Calculated properties

Task: estimate the r2SCAN+U result for Mg11Mn8Fe2Ge8VO40 (R-3m).
Answer: computed Eg^dir 0.58 eV

Task: estimate the HSE06 result for Bi₄B₁₈SeS₁₇ (P3̄m1).
Answer: computed Eg^dir 0.56 eV

Task: estimate the r2SCAN+rVV10 result for Au2(O2)F6 (P-1).
Answer: computed Eg^dir 0.37 eV

Task: estimate the HSE06 result for double perovskite Cs₂NaEuF₆.
Answer: computed Eg^dir 5.26 eV

Task: estimate the HSE06 result for Zr₂SnSe₆ (P3̄1m).
Answer: computed Eg^dir 0.83 eV and computed SOC-corrected band gap 0.34 eV

Task: estimate the HSE06 result for chalcopyrite ZnGeAs2 (I-42d).
Answer: computed Eg^dir 1.11 eV and computed SOC-corrected band gap 1.02 eV
As measured, it has a band gap of 1.15 eV (chalcopyrite, 300 K) and a band gap of 1.15 eV.

Q: What does r2SCAN give for Ca₂C (Fm3̄m)?
A: The computed Eg^dir is 0.41 eV.

Q: What does HSE06 give for MnGaAlTe4 (P-1)?
A: The computed Eg^dir is 1.06 eV.

Task: estimate the HSE06 result for lithium aluminium hydride (LiAlH₄) (Pnc2).
Answer: computed Eg^dir 5.35 eV

Task: estimate the r2SCAN+U result for ZnFeInO₄ (P4₁22).
Answer: computed Eg^dir 2.65 eV

Q: What does HSE06 give for monoclinic indium monoselenide?
A: The computed Eg^dir is 1.87 eV and the computed SOC-corrected band gap is 1.57 eV.
As measured, InSe (phase not stated) has a band gap of 1.2 eV (direct, bulk). As measured, InSe (rhombohedral, R3m) has a smallest direct gap of 1.35 eV.

Q: What does HSE06 give for SrCoO₂F (P2₁/m)?
A: The computed Eg^dir is 3.43 eV and the ρ is 4.50 g/cm3.